Calculated properties

We ran r²SCAN+U on La3Ni2O6 (I4/mmm, no. 139) and found that its net magnetic moment μ is 0.0 μB per atom. We ran r2SCAN on Li2UNpN4 (I-4m2, no. 119) and found that its normalized first moment of the occupied U 6d projected density of states about the VBM is -3.98 eV, its normalized first moment of the occupied U 5f projected density of states about the VBM is -2.39 eV and its normalized first moment of the occupied Np 6d projected density of states about the VBM is -3.60 eV. We ran r²SCAN + spin-orbit coupling on Sc4Co2Rh (R-3m, no. 166) and found that its Co orbital moment for magnetization along the a axis is 0.040 Bohr magnetons, its Co orbital moment for magnetization along [0.50 1 0.28] is 0.041 Bohr magnetons and its Rh orbital moment for magnetization along [0.50 1 0.28] is 0.006 Bohr magnetons. When MnPd3Pt (Cmcm, no. 63) is calculated with r2SCAN, the EFG V_zz (Pt) is 2.42 ×10²¹ V/m² and the electric field gradient asymmetry η at the platinum nucleus is 0.01. We ran r²SCAN with HSE06 band edges on Nb_La in fergusonite LaNbO4 (in the growth that favours it most) and found that its E_f(q = +3, E_F = E_VBM) is -4.92 eV, its E_f(q = +2, E_F = E_VBM) is -5.25 eV, its E_f(q = +1, E_F = E_VBM) is -1.85 eV, its E_f(q = 0, E_F = E_VBM) is 2.10 eV and its E_f(q = -1, E_F = E_VBM) is 6.66 eV. When Co3Se8 (R-3, no. 148) is calculated with r2SCAN, the spin-wave stiffness constant D is 1150 meV Å² and the exchange stiffness is 2.3 pJ/m. We ran r²SCAN with HSE06 band edges on C on O's site in BaSiO3 (R-3m) (site 9e at 0.5 0 0, in the growth that favours it most) (remark: further charges may be stable) and found that its E_f(q = +4, E_F = E_VBM) is -5.43 eV and its E_f(q = +3, E_F = E_VBM) is -3.26 eV. We ran r²SCAN + spin-orbit coupling on HfTi5Mn4 (P4/mmm, no. 123) and found that its magnetocrystalline anisotropy constant is -1.30 MJ/m³. When iridium-193 Mössbauer spectra of Sr2IrIn (Amm2, no. 38) is calculated with r2SCAN, the Ir quadrupole splitting is 2.15 mm/s, the EFG V_zz (Ir) is 12.4 ×10²¹ V/m² and the electric field gradient asymmetry η at the iridium nucleus is 0.89. When ZrI2 (Pmn21, no. 31) is calculated with HSE06 + spin-orbit coupling, the σ_aa/τ at zero doping and T = 300 K is 2.5e-05 ×10¹⁸ per Ω m s and the undoped electrical conductivity over relaxation time along the b axis at 300 K is 1.1e-05 ×10¹⁸ per Ω m s. We ran r2SCAN on Sr2Pt4Al5 (Fmmm) and found that its EFG V_zz (Pt) is -10.2 ×10²¹ V/m² and its electric field gradient asymmetry η at the platinum nucleus is 0.57. We ran r2SCAN on gold-197 Mössbauer spectra of CuAuSe4 (P21/m, no. 11) and found that its Au quadrupole splitting is 2.46 mm/s, its EFG V_zz (Au) is 23.1 ×10²¹ V/m² and its electric field gradient asymmetry η at the gold nucleus is 0.12. When FeRh9Ir2 (P4/mmm, no. 123) is calculated with r²SCAN + spin-orbit coupling, the Fe orbital moment for magnetization along the a axis is 0.055 Bohr magnetons and the Fe orbital moment for magnetization along the b axis is 0.057 Bohr magnetons. We ran r²SCAN + spin-orbit coupling on PdSnS3 (C2/m, no. 12) (remark: The undoped crystal's own electrons and holes change the coefficient by 10 μV/K or more up to 10¹⁸ per cm³ at 900 K, and the second set's often at heavier doping and lower temperature too. Those values hang on the gap, and on giving electrons and holes the same relaxation time. r2SCAN usually makes a gap too narrow. HSE06 gives these bands a gap of 1.97 eV) and found that its intrinsic thermopower along the third most conductive direction at 600 K is 68 μV/K and its intrinsic thermopower along the third most conductive direction at 900 K is 110 μV/K. When Hf5ZrCo6 (Immm, no. 71) is calculated with r²SCAN + spin-orbit coupling, the Zr orbital moment for magnetization along the b axis is -0.027 Bohr magnetons and the orbital magnetic moment of zirconium with spins along c is -0.026 Bohr magnetons. When Zr3Ir2CuZn2Al (Amm2, no. 38) is calculated with r2SCAN, the EFG V_zz (Ir) is 38.0 ×10²¹ V/m², the electric field gradient asymmetry η at the iridium nucleus is 0.13, the unsigned quadrupole coupling constant (QCC) of Ir is 749 MHz and the highest ν_NQR(Ir) is 376 MHz. When VPt3 (Pmmn, no. 59) is calculated with r²SCAN + spin-orbit coupling, the V orbital moment for magnetization along [1 0 0.13] is 0.074 Bohr magnetons and the V orbital moment for magnetization along [−0.15 0 1] is 0.078 Bohr magnetons. When Mn3As (I4/mmm, no. 139) is calculated with r2SCAN, the manganese 3d density of states at the Fermi energy per eV per manganese atom is 0.52, the arsenic 4s density of states at the Fermi energy per eV per arsenic atom is 0.046 and the arsenic 4p density of states at the Fermi energy per eV per arsenic atom is 0.11. We ran a learned potential on amorphous Sb24S76 (remark: the network and its density may be an artifact of the potential) and found that its mean coordination number is 2.266. When a Bi2Te2Se (0001)/SrSe (100) junction is calculated with r²SCAN+rVV10 with HSE06 band edges (remark: this method missed its lab check), the valence band step from SrSe to Bi2Te2Se is -0.27 eV and the conduction band step from SrSe to Bi2Te2Se is -2.97 eV. We ran r2SCAN on ZnTeO4 (Pbcn, no. 60) and found that its hole-polaron mass m_pol is 3.9 m_0. When MgPdTeO6 (P-31c, no. 163) is calculated with r²SCAN + spin-orbit coupling, the thermopower S (undoped, T = 900 K) is 317 μV/K. We ran HSE06 + spin-orbit coupling on TiCoBi (F-43m) and found that its undoped Seebeck coefficient α at 600 K (scattering rate ∝ DOS) is 268 μV/K and its undoped Seebeck coefficient α at 900 K (scattering rate ∝ DOS) is 108 μV/K. We ran revTPSS on DyNiSb (F-43m, no. 216) and found that its lattice parameter a is 6.260 Å. Experimentally, DyNiSb (F-43m) has a = 6.298 Å (powder). When Ca2IrCuN (P4/mmm, no. 123) is calculated with r2SCAN, the EFG V_zz (Ir) is -54.2 ×10²¹ V/m² and the electric field gradient asymmetry η at the iridium nucleus is 0.00. We ran r²SCAN+rVV10 on MgHgSe2 (P-4m2) and found that its EFG V_zz (Hg) is -1.99 ×10²¹ V/m² and its electric field gradient asymmetry η at the mercury nucleus is 0.00. When Na2BO2(OH) (Pnma, no. 62) (at 300 K) is calculated with r2SCAN, the percent of heat-carrying phonon scattering due to four-phonon processes is 13 and the percentage contribution of tunneling to thermal conductivity is 28. When MoFe14Al (Cmmm) is calculated with r²SCAN + spin-orbit coupling, the orbital magnetic moment of molybdenum with spins along c is 0.016 Bohr magnetons and the Mo orbital moment for magnetization along the b axis is 0.005 Bohr magnetons. When Cr_Ge in α-quartz GeO2 (in the growth that favours it most) is calculated with r²SCAN with HSE06 band edges, the E_f(q = +2, E_F = E_VBM) is -2.83 eV, the E_f(q = +1, E_F = E_VBM) is -1.41 eV, the E_f(q = 0, E_F = E_VBM) is 1.10 eV and the E_f(q = -1, E_F = E_VBM) is 5.99 eV. We ran r²SCAN+rVV10 with HSE06 band edges on the BiOCl (001) (matlockite type)/Sn (100) interface and found that its electron injection barrier is 0.01 eV. When RhPtGe4 (C2/c, no. 15) is calculated with r2SCAN, the electric field gradient asymmetry η at the rhodium nucleus is 0.79, the EFG V_zz (Pt) is -13.4 ×10²¹ V/m² and the electric field gradient asymmetry η at the platinum nucleus is 0.89. We ran r2SCAN on Sr2NiIr3Si4 (P-4m2, no. 115) and found that its elastic stiffness constant C11 is 187 GPa, its elastic stiffness constant C12 is 109 GPa, its elastic stiffness constant C13 is 115 GPa, its elastic stiffness constant C33 is 156 GPa, its elastic stiffness constant C44 is 67.8 GPa and its elastic stiffness constant C66 is 31.1 GPa.